DFT results

[LDA] SiC (space group P6̄m2, #187), +0.5% uniaxial strain along [11-20]: volume per atom = 13.2 Å^3/atom; vs experiment: unstrained SiC (R3m): volume = 10.33 Å³/atom (diffraction)
[r2SCAN-L] V₇Cr (space group I4/mmm, #139), +1.5% biaxial strain in the (001) plane: volume per atom = 13.3 Å^3/atom
[optB88-vdW] Pb₄SSe₂Te (space group P2/m, #10), -0.8% biaxial strain in the (001) plane: volume per atom = 30.9 Å^3/atom
[r2SCAN] Ta₂NbIr (space group Fm3̄m, #225): volume per atom = 16.7 Å^3/atom
[r2SCAN] CaCu₄P₂ (space group R3̄m, #166): volume per atom = 14.7 Å^3/atom
[PET-MAD-S 1.6+D3(BJ) (machine-learned potential)] MgZn₄S₄Te (space group R3m, #160): volume per atom = 21.5 Å^3/atom
[HSE06] NaInSnF₆ (space group P312, #149): volume per atom = 19.0 Å^3/atom
[PBEsol] Zn₂PbGeP₄ (space group I4̄, #82): volume per atom = 21.5 Å^3/atom
[LDA] Mg₄CdS₅ (space group R3m, #160): volume per atom = 22.8 Å^3/atom
[r2SCAN+D3(BJ)] HfIn2N2 (space group Pm): volume per atom = 15.7 Å^3/atom
[SevenNet-l3i5 (machine-learned potential)] zinc-blende BeSe, -2.4% biaxial strain in the (111) plane: volume per atom = 16.8 Å^3/atom
[GFN1-xTB (tight binding)] CSi₁₁ (space group P3m1, #156): volume per atom = 20.2 Å^3/atom